With DFT (PBEsol), we obtain for a Zr-on-Hf substitution (ZrHf) in HfNbO₄ in P4̄m2, No. 115 (1/4 substitution) an a-axis length of 3.547 Å, a c-axis length of 5.043 Å, a mean distance between the dopant and its 4 nearest neighbours of 2.085 Å and a volume change per atom of 0.354 %. With DFT (PBE), we obtain for Mn₃IrN in R3̄m, No. 166 (remark: not the ground state) a volume per atom of 12 A^3/atom. Measurements on Mn3IrN (Pm-3m) find a volume of 11.98 Å³/atom (diffraction). Calculations on the neutral La self-interstitial (Laᵢ) in LaIrSi₃ in I4mm, No. 107 (25-atom supercell, referenced to the pure elements) with PET-MAD-S 1.6 (machine-learned potential) yield a defect formation enthalpy ΔHf of 5.5 eV. With SevenNet-l3i5 (machine-learned potential), we obtain for a sheet of Fe₂SSe in P4mm, No. 99 (1L nanosheet) (remark: doubtful: it includes the strain energy of another functional's geometry) an E_form of -0.4 eV/atom. Calculations on Be₂CdZnTe₃Se in Cm, No. 8 with DFT (PBEsol) yield a mean nearest-neighbour (NN) distance of tellurium for a coordination number of 2 of 2.481 Å and a mean nearest-neighbour (NN) distance of selenium for a coordination number of 2 of 2.224 Å. With HSE06 hybrid DFT, we obtain for a neutral vacancy on the Se sublattice (VSe) (site 3 of 3) in a sheet of As₄S₃Se₃ (cell size N_atoms = 30) (remark: doubtful) a CBM depth below vacuum of 4.0 eV. Calculations on a neutral vacancy on the P sublattice (VP) in Ba₂PCl in R3̄m, No. 166 (28-atom supercell, referenced to the pure elements) with MS2 (remark: doubtful: it includes the strain energy of another functional's geometry) yield a defect formation enthalpy ΔHf of 3.1 eV. Calculations on a (111) film of Rb₂SbCl₆ (approximately 12 Å thick) with r2SCAN+D3(BJ) yield a DOS near EF (about ±0.2 eV) of 0.377 states/eV per atom. Calculations on Cd2SeS in P-4m2 with Stillinger-Weber (force field) yield a volume per atom of 26 A^3/atom. Calculations on Ga₃Al₂P₅ in Cm, No. 8 with TPSS yield a directional harmonic mean hole mass ⟨1/mh*⟩⁻¹ of 0.278 m_e. Calculations on N substituting for O (4-fold site) in fergusonite YNbO4 in C2/c (3.12% N) with DFT (PBEsol) yield a net magnetic moment of the simulation cell (spin only) of 1 Bohr magnetons and a maximum site-projected spin moment of 0.491 Bohr magnetons. With DFT (PBEsol), we obtain for the (110) surface of Ge2N2O in Cmc21 (14.8 Å film) a mean nearest-neighbor separation of 1.796 Å, a film thickness (nucleus to nucleus) of 13.23 Å and a minimum atomic pair distance r_min of 1.746 Å.